NbI<sub>5</sub> [P-1]; HSE06, corrected for spin-orbit coupling; calculated smallest direct band-gap energy E<sub>g</sub>,dir 1.53 eV
Al<sub>2</sub>MgO<sub>4</sub> spinel; r2SCAN+rVV10; B<sub>0</sub> 203 GPa; vs measured: bulk modulus = 195 GPa (spinel, 298 K)
hcp Zn; PBE0 (remark: the same as without the splitting, since it has no polar mode); maximum phonon frequency at Γ with the non-analytical term correction 131 cm^-1
NiYGe<sub>3</sub> [Cmmm]; B3LYP; Debye temperature T<sub>D</sub> 364 K; vs measured: Debye temperature = 236 K (from the heat capacity, on a single crystal)
Mo<sub>5</sub>Ge<sub>3</sub> [P6<sub>3</sub>/mcm]; rVV10; unit-cell edge length a 7.503 Å; unit-cell edge length c 5.187 Å
klockmannite CuSe [P63/mmc]; DFT-r2SCAN; formation energy per atom -0.18 eV/atom; vs measured: formation enthalpy = -0.205 eV/atom (298 K)
AgI [F-43m]; revPBE; average volume per atom 38.4 Å^3/atom; vs measured: volume = 34.31 Å³/atom (diffraction)
CdGeP<sub>2</sub> chalcopyrite; DFT-r2SCAN; high-frequency dielectric constant 10.8; vs measured: electronic permittivity = 9.85 (chalcopyrite)
SrMg3SiN4 [I41/a]; HSE06+D3; formation energy per atom -1.21 eV/atom
α-quartz-type GaAsO<sub>4</sub>; RPBE; formation energy per atom -1.35 eV/atom; vs measured: formation enthalpy = -240.6 kcal/mol (298 K)
Sn<sub>3</sub>Sc<sub>5</sub> [P6<sub>3</sub>/mcm]; DFT (LDA); formation energy per atom -0.77 eV/atom
Ba<sub>6</sub>Ge<sub>25</sub> [P4<sub>1</sub>32]; r2SCAN+rVV10; unit-cell edge length a 14.555 Å; vs measured: a = 14.563 Å (298 K, XRD)
V5Si3 [I4/mcm]; DFT-PBEsol; total magnetic moment per atom 0.00 Bohr magnetons per atom
Tl<sub>6</sub>SI<sub>4</sub> [P4/mnc]; DFT-HSE06; calculated smallest direct band-gap energy E<sub>g</sub>,dir 2.34 eV; vs measured: band gap = 2.04 eV (direct)
CdTm<sub>2</sub>S<sub>4</sub> thiospinel; DFT-r2SCAN; unit-cell edge length a 11.110 Å; vs measured: a = 11.085 Å (spinel)
pyrochlore Hf<sub>2</sub>La<sub>2</sub>O<sub>7</sub>; DFT-PBEsol; formation energy per atom -3.60 eV/atom
zinc-blende ZnS, r²SCAN-relaxed geometry; DFT-PBEsol (remark: on the structure from r²SCAN, of the electrons alone, at long wavelengths); optical refractive index 2.47; birefringence 0.000; vs measured: refractive index = 2.37 (sphalerite, at 589 nm, mineral); ZnS (wurtzite, P63mc): size of the birefringence = 0.004 (single crystal, at 1400 nm)
WCl<sub>4</sub> [C2/m]; vdW-DF2; average volume per atom 25.2 Å^3/atom
In<sub>4</sub>Ba<sub>5</sub>Te<sub>4</sub>S<sub>7</sub> [Imm2], at the r2SCAN+rVV10 geometry; an optimally tuned hybrid with spin-orbit coupling; calculated energy gap 2.50 eV; vs measured: band gap = 2.13 eV (optical absorption edge)
AgPd(IO3)3 [P-1]; r2SCAN+D3; unit-cell edge length a 7.210 Å; unit-cell edge length b 7.990 Å; unit-cell edge length c 8.564 Å; unit cell angle ∠(b, c) 63.13 °; lattice angle β 76.12 °; γ 82.28 °
gupeiite (Fe<sub>3</sub>Si); MS2; B<sub>0</sub> 232 GPa
PtSe2 [P-3m1]; DFT-PBE (remark: it relaxed far from the starting structure); calculated smallest direct band-gap energy E<sub>g</sub>,dir 1.01 eV
IrS<sub>2</sub> [Pnma]; r2SCAN0; calculated smallest direct band-gap energy E<sub>g</sub>,dir 2.30 eV; vs measured: optical gap = 0.9 eV (298 K)
chalcopyrite-type ZnGeP<sub>2</sub>; BEEF-vdW; B<sub>0</sub> 71 GPa; vs measured: bulk modulus = 79 GPa (energy-dispersive x-ray diffraction in a diamond anvil cell)
γ-Si<sub>3</sub>N<sub>4</sub>; r2SCANh; calculated energy gap 4.81 eV; vs measured: band gap = 4.8 eV (cubic spinel, powder, soft X-ray absorption and emission spectroscopy)
C15 LaPt2 [Fd-3m]; RPBE; total magnetic moment per atom 0.00 Bohr magnetons per atom
L12 IrMn<sub>3</sub> [Pm-3m]; r2SCAN+D4; unit-cell edge length a 3.804 Å; vs measured: a = 3.82 Å (cubic, paramagnetic state)
CsCl-type FeTi; revTPSS; spin moment at the Ti site 0.00 Bohr magnetons; spin moment at the Fe site 0.00 Bohr magnetons
thenardite-type Cd<sub>2</sub>SiO<sub>4</sub>; PBE0; calculated smallest direct band-gap energy E<sub>g</sub>,dir 4.05 eV
BiTeI [P3m1]; DFT-HSE06; formation energy per atom -0.41 eV/atom; vs measured: formation enthalpy = -82.58 kJ/mol (298 K, EMF data of Aliev and Babanly 2008)
wolframite-type WMgO<sub>4</sub> [P2/c]; DFT-r2SCAN; B<sub>0</sub> 153 GPa; vs measured: bulk modulus = 160 GPa (wolframite, powder, high-pressure x-ray diffraction)
NdScO3 [Pnma]; RPBE; high-frequency dielectric constant 4.86